Computed values

SnGe2SiO8 [C2/m], Ga(Sn) center, substituted fraction x = 1/4; DFT (PBEsol); calculated maximum bandgap in the neighbourhood of the Fermi energy 2.043 eV; calculated HOMO-LUMO energy gap ΔEHL 0.000 eV
TiSn3S5Se3 [P3m1], O(i)^{×} center, 36-atom supercell; DFT (LDA); calculated maximum bandgap in the neighbourhood of the Fermi energy 0.369 eV; calculated HOMO-LUMO energy gap ΔEHL 0.369 eV
ZnSe [I-4m2], neutral Se vacancy, under -1% of biaxial strain in the (001) plane, 32-atom cell; HSE06@PBE; calculated maximum bandgap in the neighbourhood of the Fermi energy 2.256 eV; calculated HOMO-LUMO energy gap ΔEHL 2.256 eV [experiment: undoped ZnSe (phase not stated): band gap 2.8 eV (77 K)]
MgO [R-3m], V(O)^{×} center, -2.4% biaxial strain in the (111) plane, 32-atom supercell; hybrid DFT (HSE06); calculated maximum bandgap in the neighbourhood of the Fermi energy 4.304 eV; calculated HOMO-LUMO energy gap ΔEHL 4.304 eV [experiment: undoped MgO (Fm-3m): band gap 7.83 eV]
KMgP [Cmme], (110) biaxial strain ε∥ = -4.5%, ordered-cell indexing; HSE06@PBE; calculated maximum bandgap in the neighbourhood of the Fermi energy 2.780 eV; calculated HOMO-LUMO energy gap ΔEHL 2.780 eV
Cs2PtCl6 [Fm-3m], V(Pt)^{×} center, 36-atom supercell; r²SCAN+D3(BJ) (remark: doubtful); calculated maximum bandgap in the neighbourhood of the Fermi energy 0.783 eV [experiment: undoped Cs2PtCl6 (Fm-3m): optical gap 2.16 eV (powder)]
Mg4ZnO5 [R-3m]; HSEsol; calculated maximum bandgap in the neighbourhood of the Fermi energy 4.930 eV; calculated HOMO-LUMO energy gap ΔEHL 4.930 eV
Ga2AlAs3 [P2], Sb(As) center (next to 2 Al and 2 Ga), substituted fraction x = 1/12; DFT (PBEsol); calculated maximum bandgap in the neighbourhood of the Fermi energy 0.470 eV; calculated HOMO-LUMO energy gap ΔEHL 0.470 eV
Ga5AlAs6 [R3], neutral Ga-on-Al antisite, 48-atom cell; HSE06@PBE; calculated maximum bandgap in the neighbourhood of the Fermi energy 1.117 eV; calculated HOMO-LUMO energy gap ΔEHL 1.117 eV
AgCd2CCl [Pm], Ni(Ag) center, substituted fraction x = 1/6; r²SCANh; calculated maximum bandgap in the neighbourhood of the Fermi energy 1.062 eV; calculated HOMO-LUMO energy gap ΔEHL 1.062 eV; total spin moment ms of the cell 1 μ_B; largest single-site spin moment (m_max) 0.875 μ_B
B3N2P [Cm]; PBE0@PBE; calculated maximum bandgap in the neighbourhood of the Fermi energy 2.582 eV; calculated HOMO-LUMO energy gap ΔEHL 2.582 eV
HfGeO4 [Cmmm], N(O) center (next to 1 Ge and 2 Hf), dopant: N, 12.5%; AM05; calculated maximum bandgap in the neighbourhood of the Fermi energy 0.267 eV; calculated HOMO-LUMO energy gap ΔEHL 0.000 eV